Calculated properties

- Ni8GeSi3 (Pm), Ti substituting for Ni (site 5 of 8), 1 in 16: PBEsol lattice constant a 4.962 Å, lattice constant b 3.720 Å, lattice constant c 7.221 Å, mean distance from the doped site to its 13 nearest neighbours 2.610 Å, change in volume per atom 2.407 %
- GaInN2 (P3m1), neutral O interstitial, 36-atom supercell: PBEsol calculated widest gap near the Fermi level 0.403 eV, calculated gap between filled and empty levels 0.403 eV [lab value: In0.5Ga0.5N (alloy, wurtzite, P63mc): band gap = 1.75 eV (film, 295 K, optical absorption)]
- Ga3In2Sb5 (Cm), neutral Ga self-interstitial, 30 atoms per supercell, pure elements as reference: PET-OMat-S (machine-learned potential) formation energy 0.96 eV
- wurtzite ZnO (P63mc), (10-10) surface, 5.6 Å film: PBEsol surface energy 0.92 J/m2
- B20 RuGe (001) surface (P213), 7.3 Å thin film: PBE surface energy 1.63 J/m2
- AlIn5N6 (R3), neutral In monovacancy (site 1 of 3), 24-atom supercell: PBEsol net spin moment of the cell 3.001 μB
- Ag, (001) film, thickness ~12 Å, Cu replacing the outermost Ag atoms: PBE work function 4.39 eV
- RuW (11-20) surface (R-3m), 8.3 Å thin film: PBE (remark: doubtful: it includes the strain energy of another functional's geometry) surface energy 2.70 J/m2
- TiZrC2 (R-3m), Na substitutional on Zr, sublattice concentration 1/7: PBEsol (remark: doubtful: it includes the strain energy of another functional's geometry) substitution energy 7.20 eV
- TiZrSi4 (Amm2), neutral Si monovacancy (site 2 of 4), 30 atoms per supercell, pure elements as reference: PW91 (remark: doubtful: it includes the strain energy of another functional's geometry) formation energy 0.77 eV
- Fe2Ni3Al5 (C2/m), (010) surface, 5.9 Å film: PBE (remark: doubtful: it includes the strain energy of another functional's geometry) surface energy 1.98 J/m2
- HfO2 (P42/nmc), neutral Hf interstitial, under +3% of biaxial strain in the (001) plane, 24-atom cell, O-rich: SevenNet-l3i5+D3(BJ) (machine-learned potential) formation energy 14.99 eV
- Nb5TaN6 (P-6m2): r2SCAN formation energy -1.38 eV/atom
- CdPbSeTe (11-20) surface (R3m), 6.5 Å thin film: HSE06@PBE electron affinity 3.15 eV
- Ti3Hf (P63/mmc): LDA (remark: doubtful: it includes the strain energy of another functional's geometry) formation energy 0.05 eV/atom
- Co2VTiSi2 (Pmn21): PBEsol (remark: doubtful: it includes the strain energy of another functional's geometry) formation energy -0.76 eV/atom
- rock-salt LuS (110) surface (Fm-3m), 9.4 Å thin film: PBE (remark: doubtful) density of states within about 0.2 eV of the Fermi level 0.644 states/eV per atom
- TiRh (R-3m), (11-20) surface, 7.3 Å film: AM05 calculated band gap 0.00 eV [lab value: bulk TiRh (phase not stated): band gap = 0 eV (a metal, no gap)]
- Al3Ag2Co2 (Cm): SevenNet-l3i5 (machine-learned potential) formation energy -0.18 eV/atom
- SiSn (100) surface (Pmma), H-terminated 4.1 Å slab: LDA distance between the film's outermost nuclei other than H 2.106 Å, shortest distance between two atoms other than H 2.313 Å
- InSc2N3 (10-10) surface (P-3m1), 8.4 Å thin film: PBEsol electron affinity 3.46 eV
- CoAl (C2/m), (001) surface, 3.9 Å film: PBEsol (remark: doubtful) largest spin moment on one atom 0.468 μB
- NbLuO4 (001) surface (P2/c), 5.2 Å thin film: PBEsol ionization potential 7.34 eV
- ZrHfO4 (100) surface (P21), 15.3 Å thin film: PBE ionization potential 7.22 eV